Simulation summary

Mo2Ru2W (Fmm2) by SevenNet-l3i5 (machine-learned potential) → volume 15.1 Å3/atom
As2Mo (Fd-3m) by PET-MAD-S 1.6 (machine-learned potential) → volume 52.7 Å3/atom [observed: As2Mo (C2): volume = 16.77 Å³/atom (diffraction)]